DFT results

[r2SCAN] hafnium tantalum nitride (Hf9Ta7N24) (P2): theoretical electronic band gap = 1.70 eV
[HSE06] thallium gold sulfide (TlAuS2) (P4212): theoretical electronic band gap = 0.78 eV
[HSE06] magnesium mercury cadmium telluride (MgHg2CdTe4) (I-42m): theoretical electronic band gap = 1.11 eV
[DD-r2SCANH with spin-orbit coupling] gallium aluminum selenide (GaAlSe3) (Cc): theoretical electronic band gap = 2.44 eV
[HSE06] LuBi2InS6 (Pmn21): theoretical electronic band gap = 2.21 eV
[HSE06] potassium neodymium telluride (KNdTe2) (R-3m) (remark: 4f levels left out): theoretical electronic band gap = 1.92 eV
[HSE06] Gd4NiGe3O13 (P63): theoretical electronic band gap = 4.95 eV
[r2SCAN] potassium tantalum vanadium carbide (KTa7V2C9) (P4/mmm): theoretical electronic band gap = 0.00 eV
[HSE06] NaLiMg2Zn4Ga2O10 (P21): theoretical electronic band gap = 3.85 eV
[HSE06] Ba3Sr6Mg6Cu6As4P8 (C2/m): theoretical electronic band gap = 0.61 eV
[HSE06] AlSi29C29N (Cm): theoretical electronic band gap = 3.02 eV
[an optimally tuned hybrid with spin-orbit coupling] monoclinic bismuth scandate: theoretical electronic band gap = 3.87 eV
[r2SCAN] Ta4Nb4NiBeSi2 (P4/nbm): theoretical electronic band gap = 0.00 eV
[r2SCANh] Ag14AuIn7Ga6O28 (P-1): theoretical electronic band gap = 1.47 eV
[HSE06] strontium bismuth oxide (Sr4Bi6O19) (I23): theoretical electronic band gap = 1.81 eV
[HSE06] Li2ZrTeO6 (R3): theoretical electronic band gap = 4.86 eV; vs observed: band gap 4.06 eV